DFT results

Mg7Hg8SnO16 (C2/m) | r2SCANh | volume 13.6 A^3/atom
Cd2Zn2TeSe3 (C2) | r2SCAN+rVV10 | volume 26.6 A^3/atom
Ru16O45(NO3) (P321), no spin | DFT-r2SCAN | volume 10.5 A^3/atom
BaCdAl4O8 (Imm2) | DFT-HSE06 | volume 12.9 A^3/atom
CTe7S16 (R-3m) | HSE06+D3 | volume 21.8 A^3/atom
Hg2SbI (P-4m2), no spin | r2SCAN+rVV10 | volume 37.3 A^3/atom
B20 RuSi | DFT-HSE06 | volume 12.8 A^3/atom
ZnIn2SnO6 (Ibca) | DFT-r2SCAN | volume 12.4 A^3/atom
Ra5ScO6 (C2/m) | DFT-r2SCAN | volume 20.5 A^3/atom
Li17RhTa18O36 (P-3m1) | HSEsol | volume 9.4 A^3/atom
Rh4Al13 (C2/m) | DFT-r2SCAN | volume 15.4 A^3/atom
CdI2-type SiS2 | HSE06+D3 | volume 17.2 A^3/atom; vs experimental value: SiS2 (I-42d): volume = 21.34 Å³/atom (diffraction)
Zr3Cu3O (Fd-3m) | r2SCAN+rVV10 | volume 14.7 A^3/atom
TiZn4 (Imma) | r2SCAN+rVV10 | volume 14.4 A^3/atom
DyCrO3 (Pnma) | DFT-r2SCAN | volume 10.9 A^3/atom; vs experimental value: volume = 11.01 Å³/atom (diffraction)
Nd2BC (C2/m) | r2SCAN+D4 | volume 21.8 A^3/atom